Simulation summary

compound  symmetry  system  theory  remark  result  experimental value
Hf2ZrTi2N5  R3m  -0.75% biaxial strain in the (0001) plane  PET-OMat-S (machine-learned potential)  -  volume 11 A^3/atom  -
Na2Mg2CTe  Pmm2  -  PBEsol  -  volume 24 A^3/atom  -
Hg2SSe  P3m1  -  PBEsol  -  C44 12.19 GPa; Voigt-Reuss-Hill Poisson ratio ν_VRH 0.378; polycrystalline longitudinal elastic wave velocity v_l 3.083 km s⁻¹; shear sound speed (polycrystalline) 1.368 km s⁻¹; elastic Debye temperature θ_D 152.7 K  -
MgZn3Te4  Amm2  +1.5% biaxial strain in the (001) plane  mBJ  -  calculated smallest valence-to-conduction band gap at the same k-point 2.281 eV  unstrained MgZn3Te4 (alloy, F-43m): band gap 2.4 eV (UV-vis-NIR transmittance)
TaNbO5  Pmc21  +3% (010) biaxial strain, out-of-plane dimension fixed  SevenNet-0 (machine-learned potential)  -  energy relative to the unstrained structure 5.234 meV per atom; average in-plane normal stress (+ tensile, − compressive) 1.392 GPa  -
SnSi3CGe3  Cm  -  PET-MAD-S 1.6 (machine-learned potential)  without LO-TO splitting  highest optical phonon frequency at Γ 733 1/cm  -
bismuth(III) sulfide  -  2D sheet, uniaxial strain of +6% parallel to the shortest primitive vector  PBE  -  CBM effective mass 0.15 m_e  -
ordered CsI0.5Br0.5  Fm-3m  -  PBEsol  without LO-TO splitting  highest optical phonon frequency at Γ 70 1/cm  -